Computed values

## LaIr2Ge2 (P4/nmm), (100) surface, 6.4 Å film
r2SCAN results
density of states within about 0.2 eV of the Fermi energy: 0.466 states/eV per atom

## PdBiAs(001) (No. 198), 6.3 Å slab
SCAN+rVV10 results
remark: doubtful: it includes the strain energy of another functional's geometry
surface energy γ: 0.76 J m⁻²

## Sr2SnO4 (No. 138), Zr_{Sn} defect, substitution level 1/4
HSE06 results
computed widest band gap in the vicinity of the Fermi level: 4.814 eV
computed occupied-unoccupied gap: 4.814 eV
measured: undoped Sr2SnO4 (Cmce): optical gap 4.6 eV (roughly, at an unstated temperature, by optical absorption)

## Sc3InO2 (No. 59)
MGGAC results
density of states within about 0.4 eV of the Fermi energy: 0.312 states/eV per atom

## tetragonal WO3 (No. 130), Co_{W} defect, substitution level 1/8
PBEsol+SOC results
total spin magnetic moment of the cell: 3.002 μB
maximum local spin moment: 1.056 μB
maximum absolute local orbital moment: 0.009 μB

## Ba5Bi2O2(001) (No. 12), 15.5 Å slab
LDA results
computed minimum vertical band gap: 1.131 eV

## AuAg2 (No. 139)
HSEsol results
density of states within about 0.4 eV of the Fermi energy: 0.237 states/eV per atom

## Al5P3Sb2(100) (No. 44), 4.1 Å slab
PBEsol results
VBM depth below vacuum: 5.64 eV